SevenNet-l3i5 (machine-learned potential) gives ZnO [P6_3mc] a volume of 12.4 Å³/atom. MACE-MPA-0 (machine-learned potential) predicts that ordered Ga0.75Al0.25N [Cm] has a volume of 11.4 Å³/atom. DFT-PBEsol gives HfLaNO2 [Pmma] a volume of 13.9 Å³/atom. GFN1-xTB (tight binding) predicts that ordered Si0.5Ge0.5 [P-3m1] has a volume of 23.1 Å³/atom. PET-OMat-S (machine-learned potential) gives PdFeSc [Imma] a volume of 16.0 Å³/atom. DFT-PBEsol predicts that Sc2Ba3S6 [I4/mmm] has a volume of 26.9 Å³/atom. DFT-PBE gives Ba2ZrSnO6 [Fm-3m] (+1% biaxial strain in the (001) plane) a volume of 15.1 Å³/atom. Experiment gives unstrained Tl2As2SnS6 (P-3) a volume of 25.17 Å³/atom (diffraction). DFT-PBE gives Tl2As2SnS6 [P-3] (-2.4% biaxial strain in the (0001) plane) a volume of 26.4 Å³/atom. Measurements on unstrained AlAs (F-43m) find a volume of 22.67 Å³/atom (diffraction). DFT-PBE predicts that zinc-blende AlAs (+0.8% (110) biaxial strain) has a volume of 23.9 Å³/atom. LAK gives ordered YSc0.5In0.5N2 [I-4m2] a volume of 13.8 Å³/atom. PET-OMat-S+D3(BJ) (machine-learned potential) gives Sn3ZrHfS5Se5 [P3m1] a volume of 23.8 Å³/atom. DFT (r2SCAN) gives In3Ni [P6_3/mmc] a volume of 23.5 Å³/atom. PET-OMat-S+D3(BJ) (machine-learned potential) predicts that MgGeSb2 [Pna2_1] (-0.5% (001) biaxial strain) has a volume of 31.0 Å³/atom. DFT (r2SCAN) gives ordered In0.5Ga0.5P0.5Sb0.5 [R3m] a volume of 27.2 Å³/atom. MACE-MPA-0 (machine-learned potential) gives Al3BiO6 [Pm] a volume of 12.3 Å³/atom. DFT (LDA) predicts that ordered Ga0.5In0.5Bi [P3m1] has a volume of 33.4 Å³/atom. DFT-PBEsol gives MnFeCoNi [P3m1] a volume of 10.2 Å³/atom. PET-OMat-S (machine-learned potential) predicts that Pb2GeSi5 [Cm] has a volume of 25.3 Å³/atom. PET-OMat-S (machine-learned potential) predicts that K2TaNbO6 [R3m] (-1.5% biaxial strain in the (0001) plane) has a volume of 13.1 Å³/atom. DFT-PBEsol predicts that In2PAs [R3m] has a volume of 26.8 Å³/atom. MACE-MPA-0 (machine-learned potential) gives Pd3Co3FeMn [P4mm] (+1.6% (001) biaxial strain) a volume of 13.5 Å³/atom. DFT-PBEsol predicts that InAlAsP [Pmm2] (+1% uniaxial strain along [100]) has a volume of 24.5 Å³/atom. DFT-PBEsol gives WTiC2 [P4/mmm] a volume of 10.0 Å³/atom. DFT-PBEsol predicts that PbLi2GeS4 [I-4] (-1% (001) biaxial strain) has a volume of 23.6 Å³/atom. GFN1-xTB (tight binding) predicts that ordered W0.75Mo0.25S2 [P-6m2] (-1.2% (0001) biaxial strain) has a volume of 16.8 Å³/atom. DFT-PBE predicts that Ta3Nb2VN6 [P3] (+2.4% biaxial strain in the (0001) plane) has a volume of 11.6 Å³/atom. MACE-MPA-0 (machine-learned potential) predicts that Al3Cu [Pm-3m] has a volume of 15.0 Å³/atom. DFT-PBEsol gives rock-salt CsBr [Fm-3m] a volume of 46.5 Å³/atom. DFT-PBEsol predicts that ordered In0.25Ga0.5Al0.25Sb [R3m] has a volume of 30.2 Å³/atom. DFT (r2SCAN) predicts that TiHfPbSrO6 [Pm] (6 GPa) has a volume of 12.7 Å³/atom. rev-vdW-DF2 predicts that ZrVSSe3 [P3m1] has a volume of 21.6 Å³/atom. PET-OMat-S (machine-learned potential) predicts that HfTi3CN3 [Amm2] (+2.25% (100) biaxial strain) has a volume of 10.7 Å³/atom.